crystal	space group	case	measured	theory	remark	theoretical bandgap energy [eV]
NiAs-type MgTe	P63/mmc	-	MgTe (F-43m): band gap = 3.67 eV (2 K)	r2SCAN+rVV10	-	1.3
CuPdSi2	P4/mmm	-	-	AM05	-	0.0
CuGePAs	R3m	-	-	r2SCAN	-	0.0
Se4SnZr	I-4	at the lattice parameters of SnGeSe4	-	LDA	-	0.9
Ag2NiO4Pt	P2/m	uniaxial [010] strain of -3%	-	BEEF-vdW	-	0.2
Cs2MoCl5	P4/mmm	-	-	PBEsol+SOC	not the ground state; doubtful: the gap is so narrow that the bands may be crossed or inverted	0.1
bismuth orthoniobate	Cmc2_1	+2% equibiaxial strain in (001)	unstrained BiNbO4 (phase not stated): band gap = 2.6 eV	HSE06	-	3.5
HgSeTe3Zn3	Amm2	-	-	HSE06	-	0.9